First-principles data

When orthorhombic Cu2NiO4 (Imma) (-1.5% equibiaxial strain in (001), other strain components zero) is calculated with MACE-MPA-0 (machine-learned potential) (remark: doubtful: it relaxed to a cell whose proportions differ from the given one's by over 8%), the E(ε) − E(0) is 4.889 meV atom⁻¹ and the average in-plane stress (tensile positive) is -5.315 GPa. We ran PBE on orthorhombic ordered Hf0.25Zr0.25Ti0.5O2 (C222) (remark: doubtful) and found that its hole conductivity effective mass (directional harmonic mean) is 2.728 m0. We ran PBEsol on hexagonal CaMg14Nb (P-6m2) (ε_biax = -1.6% in the (0001) plane) and found that its mean density of states in a window of roughly ±0.4 eV centred on E_F is 0.617 states/eV per atom, its E(ε) − E(0) is 3.586 meV atom⁻¹ and its average in-plane stress (tensile positive) is -1.615 GPa. When rhombohedral Ge2BiSbTe5 (R3m) is calculated with r2SCAN+rVV10, the V/N is 31.1 Å^3/atom. We ran PBE on Pd6Si2Ge (P3) and found that its mean density of states in a window of roughly ±0.4 eV centred on E_F is 0.206 states/eV per atom. When orthorhombic Zn2HgTe3 (Imm2) is calculated with Stillinger-Weber (force field), the V/N is 30.1 Å^3/atom. When monoclinic Sr2InTaO6 (C2/m) is calculated with HSE06@PBE, the calculated smallest direct gap is 5.586 eV. Measurements on Sr2InTaO6 (P21/c) find a band gap of 3.84 eV (powder, diffuse reflectance). When orthorhombic HfTe5 (Cmcm) is calculated with optB88-vdW, the calculated energy gap is 0.00 eV. As measured, it has a band gap of 0.03 eV (single crystal, 185 K, ARPES). When orthorhombic TiCoSi (Pnma) (uniaxially strained by -3% along [010]) is calculated with LDA (remark: doubtful: the average over energy may be far from the value at the Fermi level itself, and can even change the other way), the mean density of states in a window of roughly ±0.4 eV centred on E_F is 0.756 states/eV per atom. When tetragonal Ti2PtCo (P4/mmm) is calculated with PBE, the V/N is 14.5 Å^3/atom. When orthorhombic CdCr2B2O7 (Pmn21) is calculated with PBE+U, the maximum local spin moment is 2.960 Bohr magnetons. When an ultrathin sheet of GeIn2Te4 is calculated with WC, the mean density of states in a window of roughly ±0.2 eV centred on E_F is 0.229 states/eV per atom. We ran MACE-MPA-0 (machine-learned potential) on tetragonal Cs2AuInBr6 (I4/mmm) and found that its heat of formation is -1.23 eV/atom. When orthorhombic ordered Ge0.5Si0.5O2 (Ima2) (pressurized to 3 GPa) is calculated with r²SCAN, the calculated smallest direct gap is 4.916 eV. When Ge3N4 (I-43d) is calculated with HSE06@PBE, the calculated energy gap is 2.96 eV. When TiNb2TaO8 (Pm) (+2.4% biaxial strain in the (010) plane) is calculated with PBE, the d_max from O to its first coordination shell is 2.318 Å and the (010) out-of-plane strain is -1.673 %. We ran PBEsol on InGa2Bi3 (I-4m2) and found that its mean density of states in a window of roughly ±0.2 eV centred on E_F is 0.147 states/eV per atom. We ran HSE06 on TiO2-II (Pbcn) (ε_biax = +2.4% in the (010) plane) and found that its calculated energy gap is 3.88 eV. When TiO2 (Pbcn) is measured, the optical gap is 3.18 eV (nanostructure, roughly, taken as an indirect gap, at an unstated temperature, by EELS and diffuse reflectance, on a nanocrystalline powder). When monoclinic GeHf5N8 (Pm) is calculated with PBE (remark: doubtful), the electron effective mass m* is 0.45 m0. When monoclinic Co3PdGeSi3 (Pm) is calculated with revPBE, the V/N is 13.2 Å^3/atom. We ran optB88-vdW on orthorhombic CrSBr (Pmmn) (alternating spin-up and spin-down (010) planes) and found that its net spin moment is 0.00 Bohr magnetons per atom. When CrSBr (orthorhombic layered van der Waals, Pmmn) is measured, the saturation moment per atom is 0.9167 μB (single crystal, in a saturating field, magnetization). When PbCdSeTe (R3m) (at 6 GPa) is calculated with PET-OMat-S (machine-learned potential) (remark: without LO-TO splitting), the top zone-centre optical mode is 157 cm⁻¹. When cubic CaSi2 (P4132) is calculated with PBE, the heat of formation is -0.34 eV/atom. As measured, CaSi2 (R-3m) has a formation enthalpy of -151.04 kJ/mol. When B1 ZrN is calculated with PBEsol, the V/N is 11.8 Å^3/atom. In experiments on ZrN (Fm-3m), the volume is 11.99 Å³/atom (diffraction). When wurtzite CdTe (P63mc) is calculated with PBEsol, the V/N is 34.4 Å^3/atom. Experimentally, CdTe (F-43m) has a volume of 34.01 Å³/atom (diffraction). We ran CHGNet 0.3.0 (machine-learned potential) on monoclinic ordered In0.5Ga0.25Al0.25P (Cm) (ε_biax = -3% in the (001) plane) and found that its E(ε) − E(0) is 5.394 meV atom⁻¹ and its average in-plane stress (tensile positive) is -1.230 GPa. When cubic PdIn (Pm-3m) (uniaxially strained by -1% along [001]) is calculated with PET-MAD-S 1.6 (machine-learned potential), the E(ε) − E(0) is 0.166 meV atom⁻¹ and the uniaxial stress σ (positive in tension) is -0.298 GPa. We ran PBE on Hf3Zr4Sn (Pmm2) and found that its a is 3.230 Å, its b-axis length is 10.20 Å, its unit-cell parameter c is 5.537 Å, its mass density is 9.273 g cm⁻³, its avg. NN distance r_NN is 3.133 Å and its shortest Hf–neighbor distance in the first coordination shell is 3.107 Å. When orthorhombic TiSi2O6 (C222) (in the unit cell of SnSi2O6) is calculated with PBE0, the calculated smallest direct gap is 6.656 eV. We ran r²SCAN on tetragonal Al3Sb2Bi (I-4m2) and found that its calculated energy gap is 1.15 eV. We ran r²SCAN on triclinic KLi2AuO2 (P1) (remark: doubtful: it includes the strain energy of another functional's geometry) and found that its energy difference ΔE with respect to the I4mm ordered configuration is 44.63 meV atom⁻¹. We ran PBE+D3(BJ) on trigonal WTaSe3Te (P3m1) (uniaxially strained by -0.8% along [11-20]) and found that its average lateral strain is 0.181 %.